Calculations on MnIrCoAl (P4/nmm) (+1.6% uniaxial strain along [001]) with PET-OMat-S (machine-learned potential) yield a cell volume per atom of 13.0 A^3/atom.
Calculations on NbNi₃Te₄ (P-43m) with PET-OMat-S (machine-learned potential) yield a cell volume per atom of 24.3 A^3/atom.
Calculations on ZrScTi₂V₂Ru₂ (P-4m2) with HSEsol yield a cell volume per atom of 16.0 A^3/atom.
Calculations on AgCuHgGeSe₄ (Ama2) ([100] axis strained uniaxially by -2.4%) with DFT (r2SCAN) yield a cell volume per atom of 25.1 A^3/atom.
Calculations on Fe₆CoNi₅ (P2/m) with EAM (force field) yield a cell volume per atom of 11.3 A^3/atom.
Calculations on Co3Pt2Fe3 (R-3m) with DFT-PBEsol yield a cell volume per atom of 12.3 A^3/atom.
With rigid-ion Morse (force field), we obtain for delafossite ScCuO₂ (R-3m) (+4.5% equibiaxial strain in (0001)) a cell volume per atom of 13.7 A^3/atom. Measurements on unstrained ScCuO2 (R-3m) find a volume of 12.75 Å³/atom (diffraction).
With rev-vdW-DF2, we obtain for NaS₂TaO₇ (Cmcm) a cell volume per atom of 13.7 A^3/atom.
Calculations on HfO₃ (Cmcm) with rev-vdW-DF2 yield a cell volume per atom of 11.7 A^3/atom.
With HSE12, we obtain for Ba₂SrSb₂ (P-3m1) a cell volume per atom of 42.7 A^3/atom.
With r2SCAN+D3(BJ), we obtain for BiN₂F₅ (Immm) a cell volume per atom of 17.0 A^3/atom.
Calculations on NbZrW2C4 (P2/m) with DFT (r2SCAN) yield a cell volume per atom of 11.1 A^3/atom.
With DFT-PBEsol, we obtain for Ti₄N₃SO (Cm) a cell volume per atom of 11.4 A^3/atom.
With r2SCAN+rVV10, we obtain for WMo₂O₈ (P-3m1) (+2% equibiaxial strain in (001)) a cell volume per atom of 14.8 A^3/atom.
With DFT (r2SCAN), we obtain for ZrMoSi (Pnma) a cell volume per atom of 16.9 A^3/atom.
With DFT-PBEsol, we obtain for K₂NiH₄ (I4/mmm) a cell volume per atom of 12.5 A^3/atom.
With HISS, we obtain for CuNiO₂ (I4₁22) (+3% equibiaxial strain in (100)) a cell volume per atom of 10.2 A^3/atom.
Calculations on Ta3Ni4 (I4/mmm) (-0.8% biaxial strain in the (110) plane) with SevenNet-l3i5 (machine-learned potential) yield a cell volume per atom of 13.7 A^3/atom.
Calculations on Cd₂Zn₃Se₃Te₂ (R3m) (P = 1 GPa) with DFT (r2SCAN) yield a cell volume per atom of 27.0 A^3/atom.
With OFR2, we obtain for Cr3NiN (P-4m2) a cell volume per atom of 10.4 A^3/atom.
Calculations on In₃GaNAs₃ (R3m) with DFT (r2SCAN) yield a cell volume per atom of 24.2 A^3/atom.
Calculations on SrAuCdGe₂ (I-4m2) with DFT-PBEsol yield a cell volume per atom of 21.7 A^3/atom.
Calculations on orthorhombic SiS₂ with SevenNet-0+D3(BJ) (machine-learned potential) yield a cell volume per atom of 23.7 A^3/atom. Measurements on it find a volume of 24.65 Å³/atom (diffraction).
With PET-OMat-S (machine-learned potential), we obtain for Ce₂FeGe₄ (Amm2) a cell volume per atom of 20.3 A^3/atom.